B1 H6 In1 K2 [P2₁/m] / r²SCAN / volume 16.5 Å³/atom
Au1 Bi1 Ca1 [P6₃mc] / r²SCAN / volume 26.2 Å³/atom [measured: Au1 Bi1 Ca1 (F-43m): volume 26.80 Å³/atom (diffraction)]
NaMnTiF6 [P312] / r²SCAN / volume 13.4 Å³/atom
Ba1 Bi1 In2 Sr4 [I4/mcm] / r²SCAN+rVV10 / volume 38.5 Å³/atom
Cu2 O3 Sr1 [P4/mmm] / r²SCAN / volume 12.9 Å³/atom
Cs3 F6 La1 [R3̄] / r²SCAN / volume 25.9 Å³/atom
TiNiSi-type LaPtSn [Pnma] / GGA-PBEsol / volume 23.4 Å³/atom [measured: volume 23.63 Å³/atom (diffraction)]
C2 K1 N2 Rh1 [Cmcm] / r²SCAN / volume 16.6 Å³/atom
ScVO4 [Cmcm] / r²SCAN / volume 13.0 Å³/atom [measured: ScVO4 (I41/amd): volume 11.79 Å³/atom (296 K, diffraction)]
B2 C2 Ca1 [I4/mcm] / r²SCAN / volume 10.5 Å³/atom
Cr1 F6 Na1 V1 [R3] / r²SCAN+U / volume 12.9 Å³/atom
Li1 N2 V1 [P4/nmm] / r²SCAN / volume 10.9 Å³/atom